First-principles data

When half-Heusler LiZnN is calculated with HSEsol, the calculated minimum direct energy gap is 2.01 eV. Experiment gives it a band gap of 1.91 eV (at an unstated temperature). We ran SCAN on BaCu2GeS4 in P3121 and found that its calculated minimum direct energy gap is 1.31 eV. When it is measured, the band gap is 2.49 eV (UV-vis diffuse reflectance). When In2Te3 in Imm2, no. 44 (geometry from r2SCAN plus rVV10 nonlocal correlation) is calculated with QSGW with the vertex, the calculated minimum direct energy gap is 1.21 eV. In experiments on In2Te3 (F-43m), the smallest direct gap is 1.14 eV (298 K). When CsDyCdSe3 in Cmcm, no. 63 is calculated with BLYP (remark: 4f levels left out), the calculated minimum direct energy gap is 1.94 eV. Experimentally, CsDyCdSe3 (Cmcm) has a band gap of 2.51 eV (single crystal, (001) face).